First-principles data

CaTi2O4-type MgCr2O4 by HSE06+D3 -> shear modulus (isotropic average) 114 GPa, isotropic Young's modulus 291 GPa, ν_iso 0.277, stiffness matrix element C11 432 GPa, stiffness matrix element C12 127 GPa, stiffness matrix element C13 80.1 GPa
Fe3Al (Fm-3m) by vdW-DF3-opt2 -> atomic volume 11.5 Å^3/atom
α-Ti3AlC2 by r²SCAN -> a 3.069 angstrom, c 18.631 angstrom; vs experiment: a = 3.072 Å (hexagonal MAX phase (312), synchrotron powder XRD)
hexagonal TbInO3 (#185) by r²SCAN0 (remark: 4f levels left out) -> calculated minimum direct band gap 4.94 eV
face-centered cubic Ni by optB86b-vdW -> stiffness matrix element C33 298 GPa, stiffness matrix element C44 138 GPa, stiffness matrix element C66 138 GPa; vs experiment: C44 118 GPa (fcc, single crystal, 298 K)
Ruddlesden-Popper Ba3Zr2S7 (#136), lattice parameters and atomic positions from r2SCAN+rVV10 by HSE -> calculated band gap E_g 1.59 eV; vs experiment: band gap 1.28 eV (single crystal, 295 K, photoluminescence peak)
Cs1 Lu7 Se11 (#64) by r²SCAN+D4 -> a 15.867 angstrom, lattice parameter b 13.844 angstrom, c 19.502 angstrom; vs experiment: a = 15.849, b = 13.858, c = 19.509 Å (293 K, diffraction, on the paper's own axes)
rutile TiO2 (P42/mnm) by DFT-LDA -> formation enthalpy -3.39 eV atom⁻¹; vs experiment: formation enthalpy -943.9 kJ/mol (298 K, CODATA review of thermochemical data)